{"compound": "cubic MnFeCo2", "space_group": "Fm-3m", "method": "DFT-r2SCAN", "bulk modulus B [GPa]": 203}
{"compound": "RbMn4P3", "space_group": "P4/mmm", "method": "r²SCAN+rVV10", "maximum magnetic moment on an individual atom [μ_B]": 3.71, "saturation magnetic polarisation J_s [T]": 0.00, "min(E_non-FM) − E_FM [meV per magnetic atom]": -271.7}
{"compound": "TlMnCrO4", "space_group": "Pmmn", "method": "r²SCAN+rVV10", "mass density [g cm⁻³]": 6.64, "decomposition energy (negative if stable) [meV per atom]": -10, "crystal binding energy relative to isolated atoms [eV/atom]": 4.96}
{"compound": "FeNbTe2", "space_group": "P3m1", "system": "double counting: fixed, kelvin: 600", "method": "PBEsol+DMFT at 600 K with a fixed double counting", "spectral weight on magnetic ions normalised to the total at the poorer edge of the DMFT energy gap, assigned 0 if there is no gap or a broad band sets it [%]": 0.0}
{"compound": "Ta2CuSnAs4", "space_group": "I-42m", "method": "DFT-r2SCAN", "maximum magnetic moment on an individual atom [μ_B]": 0.32, "saturation magnetic polarisation J_s [T]": 0.00, "absolute DOS spin polarization at E_F [%]": 0.0, "min(E_non-FM) − E_FM [meV per magnetic atom]": -5}
{"compound": "tetragonal TmIrPtSi2", "space_group": "P4/nmm", "method": "DFT-PBE", "remark": "4f moments left out", "magnetization M [Bohr magnetons per atom]": 0.00}
{"compound": "SrBi2Te2S2", "space_group": "R-3m", "method": "r²SCAN+rVV10", "calculated E_gap [eV]": 1.13}
{"compound": "orthorhombic NaAl(CO3)(OH)2 (sodium aluminum hydroxycarbonate)", "space_group": "Imma", "observed": "volume 9.84 Å³/atom (diffraction)", "method": "DFT-HSE06", "V/N [A^3/atom]": 9.8}
{"compound": "tetragonal BeF2 (beryllium difluoride)", "space_group": "I-42d", "method": "DFT-r2SCAN", "magnetization M [Bohr magnetons per atom]": 0.00}
{"compound": "monoclinic SrHSeBr", "space_group": "C2/m", "method": "optB86b-vdW", "mass density [g cm⁻³]": 3.53, "decomposition energy (negative if stable) [meV per atom]": 91}
{"compound": "rhombohedral Li3Ti4F18", "space_group": "R-3", "method": "DFT-r2SCAN", "enthalpy of formation [eV/atom]": -3.52}
{"compound": "orthorhombic Fe2O(SO4)F2", "space_group": "Ima2", "method": "DFT-PBE", "mass density [g cm⁻³]": 2.70, "crystal binding energy relative to isolated atoms [eV/atom]": 4.56}
{"compound": "orthorhombic CsThBrCl4", "space_group": "Pnma", "method": "r²SCAN+rVV10", "mass density [g cm⁻³]": 3.80, "decomposition energy (negative if stable) [meV per atom]": 40, "crystal binding energy relative to isolated atoms [eV/atom]": 4.41}
{"compound": "orthorhombic BiBO3 (bismuth orthoborate)", "space_group": "Pna2_1", "method": "DFT-r2SCAN", "calculated E_gap [eV]": 3.31}
{"compound": "cubic RbAg4Br5", "space_group": "F-43m", "method": "HSEsol", "magnetization M [Bohr magnetons per atom]": 0.00}
{"compound": "rhombohedral GeSiHF7", "space_group": "R3m", "method": "rev-vdW-DF2", "enthalpy of formation [eV/atom]": -2.39}
{"compound": "GdNb2B6", "space_group": "P6/mmm", "method": "DFT-r2SCAN", "V/N [A^3/atom]": 10.1}
{"compound": "orthorhombic Nb3SiC", "space_group": "Cmcm", "method": "DFT-r2SCAN", "V/N [A^3/atom]": 14.4}
{"compound": "CaLuMn4Si4", "space_group": "P4/mmm", "method": "PBEsol+DMFT at 600 K with a fixed double counting", "spectral weight on magnetic ions normalised to the total at the poorer edge of the DMFT energy gap, assigned 0 if there is no gap or a broad band sets it [%]": 0.0, "mean persistent Mn moment (DMFT) [μ_B]": 2.5}
{"compound": "monoclinic SbCH3Cl2", "space_group": "P2_1/m", "method": "r²SCAN+rVV10", "calculated E_g^dir [eV]": 2.97}
{"compound": "monoclinic BaCuFeO3", "space_group": "C2/c", "method": "DFT-r2SCAN", "enthalpy of formation [eV/atom]": -1.79}
{"compound": "cubic Na3AsS4 (sodium tetrathioarsenate)", "space_group": "I-43m", "method": "DFT-r2SCAN", "mass density [g cm⁻³]": 2.59, "decomposition energy (negative if stable) [meV per atom]": -26, "crystal binding energy relative to isolated atoms [eV/atom]": 3.16}
{"compound": "hexagonal BaHgO2", "space_group": "P-6m2", "method": "DFT-r2SCAN", "bulk modulus B [GPa]": 52}
{"compound": "tetragonal ReOCl4", "space_group": "I4", "method": "r²SCAN+rVV10", "bulk modulus B [GPa]": 12}